DFT results

- tetragonal ScSbSe [P4/nmm, tetragonal], +4.5% uniaxial strain along [001], other dimensions held: r²SCAN+SOC density of states within about 0.2 eV of the Fermi level 0.430 states/eV per atom, energy relative to the unstrained cell 14.48 meV/atom, uniaxial stress, positive in tension 3.952 GPa
- orthorhombic TaAl2 [Cmmm, orthorhombic]: LAK density of states within about 0.2 eV of the Fermi level 0.407 states/eV per atom
- orthorhombic Ru5Cu3 [Amm2, orthorhombic]: HSE06 hybrid DFT density of states within about 0.2 eV of the Fermi level 0.614 states/eV per atom
- cubic PtRhAl2 [Fm-3m, cubic]: r2SCAN meta-GGA density of states within about 0.2 eV of the Fermi level 0.609 states/eV per atom, mean Fermi velocity 5.100 10⁵ m/s
- Zr2Nb2CO3 [Cmmm]: HSEsol density of states within about 0.2 eV of the Fermi level 0.299 states/eV per atom
- CdRh2Zn [Fm-3m]: DFT (PBEsol) density of states within about 0.2 eV of the Fermi level 0.874 states/eV per atom, shear modulus (Hill average) 57.11 GPa, Young's modulus (Hill average) 154.8 GPa, elastic constant C11 217.1 GPa, elastic constant C12 158.6 GPa, elastic constant C44 89.19 GPa
- tetragonal YCuNiP2 [I-4m2, tetragonal]: rMS-RPBEl density of states within about 0.2 eV of the Fermi level 0.477 states/eV per atom
- tetragonal Pd2AuZn3 [P4/mmm, tetragonal], +1% biaxial strain in the (001) plane: DFT (PBEsol) density of states within about 0.2 eV of the Fermi level 0.299 states/eV per atom, energy relative to the unstrained cell 0.674 meV/atom, mean in-plane stress, positive in tension 0.566 GPa
- La2AlCd [P4/mmm]: HSE06 hybrid DFT density of states within about 0.2 eV of the Fermi level 0.511 states/eV per atom, mean Fermi velocity 3.946 10⁵ m/s, shear modulus (Hill average) 27.21 GPa, Young's modulus (Hill average) 68.70 GPa, elastic constant C11 67.42 GPa, elastic constant C12 32.33 GPa
- tetragonal Hf2SiAs3 [P-4m2, tetragonal]: r2SCAN meta-GGA density of states within about 0.2 eV of the Fermi level 0.283 states/eV per atom, Drude plasma energy (mean over directions) 3.883 eV, Drude plasma energy (in the basal plane) 4.551 eV, Drude plasma energy (along c) 1.953 eV, resistivity times mean free path, ρλ (mean over directions) 22.16 10⁻¹⁶ Ω m², resistivity times mean free path, ρλ (in the basal plane) 16.46 10⁻¹⁶ Ω m²
- Ta2Nb7 [C2/m], +1% biaxial strain in the (100) plane: r2SCAN meta-GGA density of states within about 0.2 eV of the Fermi level 1.394 states/eV per atom, energy relative to the unstrained cell 1.481 meV/atom, mean in-plane stress, positive in tension 1.096 GPa
- monoclinic Co2Fe [C2/c, monoclinic], +2.4% uniaxial strain along [010], other dimensions held: DFT (PBEsol) density of states within about 0.2 eV of the Fermi level 1.070 states/eV per atom, spin polarisation near the Fermi level -55.69 %, largest spin moment on one atom 2.565 μB, energy relative to the unstrained cell 5.494 meV/atom, uniaxial stress, positive in tension 6.728 GPa
- hexagonal VPdSi [P63/mmc, hexagonal]: HSE06 hybrid DFT density of states within about 0.2 eV of the Fermi level 0.238 states/eV per atom, spin polarisation near the Fermi level -2.26 %, largest spin moment on one atom 2.390 μB
- tetragonal HfZrSi2As2 [P4mm, tetragonal], on the lattice of HfZrGe2As2: DFT (PBEsol) (remark: doubtful) density of states within about 0.2 eV of the Fermi level 0.351 states/eV per atom
- tetragonal TiPt5P [P4/mmm, tetragonal], +1.5% shear strain between [110] and [001]: r²SCAN-L density of states within about 0.2 eV of the Fermi level 0.622 states/eV per atom, energy relative to the unstrained cell 0.543 meV/atom, shear stress 0.746 GPa
- cubic Fe3Ge [Fm-3m, cubic], +2.4% uniaxial strain along [111]: PBEsol+SOC density of states within about 0.2 eV of the Fermi level 0.891 states/eV per atom, largest spin moment on one atom 2.537 μB, largest orbital moment on one atom, in size 0.051 μB [experiment: unstrained Fe3Ge (Pm-3m): ordered moment 2.2 μB (for Fe, magnetization and Mossbauer spectroscopy)]
- tetragonal Ca2AgIn [P4/mmm, tetragonal]: r²SCAN+SOC density of states within about 0.2 eV of the Fermi level 0.614 states/eV per atom
- tetragonal WCo3Al2 [P4/mmm, tetragonal]: DFT (PBEsol) density of states within about 0.2 eV of the Fermi level 0.461 states/eV per atom, shear modulus (Hill average) 142.9 GPa, Young's modulus (Hill average) 355.4 GPa, elastic constant C11 425.8 GPa, elastic constant C12 122.5 GPa, elastic constant C13 159.4 GPa
- TiAl3-type TaNi3, -2.4% biaxial strain in the (100) plane: r²SCAN+SOC density of states within about 0.2 eV of the Fermi level 0.374 states/eV per atom, mean Fermi velocity 4.424 10⁵ m/s, energy relative to the unstrained cell 14.07 meV/atom, mean in-plane stress, positive in tension -8.118 GPa
- MgMoAu2 [P4/mmm], on the lattice of MgMoIr2: WC density of states within about 0.2 eV of the Fermi level 0.422 states/eV per atom, mean Fermi velocity 5.760 10⁵ m/s
- TiSn [P63/mmc]: HISS density of states within about 0.2 eV of the Fermi level 0.235 states/eV per atom, mean Fermi velocity 5.542 10⁵ m/s
- orthorhombic Mo2CuNi [Pmm2, orthorhombic], on the lattice of Mo2IrNi: HSE06 hybrid DFT density of states within about 0.2 eV of the Fermi level 0.481 states/eV per atom, mean Fermi velocity 4.586 10⁵ m/s
- orthorhombic HfZr2CN2 [Immm, orthorhombic]: optB88-vdW density of states within about 0.2 eV of the Fermi level 0.276 states/eV per atom
- orthorhombic Ta2AlCo5 [C222, orthorhombic], +2.4% uniaxial strain along [100], other dimensions held: OFR2 density of states within about 0.2 eV of the Fermi level 0.808 states/eV per atom, spin polarisation near the Fermi level -38.78 %, largest spin moment on one atom 1.258 μB
- tetragonal ZrTiPd [P4/nmm, tetragonal], -0.8% biaxial strain in the (001) plane: optPBE-vdW density of states within about 0.2 eV of the Fermi level 0.935 states/eV per atom, energy relative to the unstrained cell 0.963 meV/atom, mean in-plane stress, positive in tension -0.458 GPa
- tetragonal CaZr2Ir2 [I4/mmm, tetragonal], -3% biaxial strain in the (001) plane: HSE06 hybrid DFT density of states within about 0.2 eV of the Fermi level 0.490 states/eV per atom, energy relative to the unstrained cell 22.98 meV/atom, mean in-plane stress, positive in tension -5.872 GPa
- CaCu2AlS4 [I-42m]: HSE06 hybrid DFT (remark: doubtful: the average over energy may be far from the value at the Fermi level itself, and can even change the other way) density of states within about 0.2 eV of the Fermi level 0.309 states/eV per atom
- tetragonal CdSnS2 [P4/mmm, tetragonal]: SCAN density of states within about 0.2 eV of the Fermi level 0.149 states/eV per atom
- Sc3IrGa2Al3 [P-62m]: N12 density of states within about 0.2 eV of the Fermi level 0.376 states/eV per atom
- tetragonal SrAgO2 [P4/mmm, tetragonal]: OFR2 density of states within about 0.2 eV of the Fermi level 0.152 states/eV per atom, mean Fermi velocity 8.440 10⁵ m/s
- hexagonal Zn2Sb [P63/mmc, hexagonal], on the lattice of Au2Sb: HSE12s density of states within about 0.2 eV of the Fermi level 0.408 states/eV per atom
- hexagonal WNiGa [P-62m, hexagonal]: DFT-LDA density of states within about 0.2 eV of the Fermi level 1.076 states/eV per atom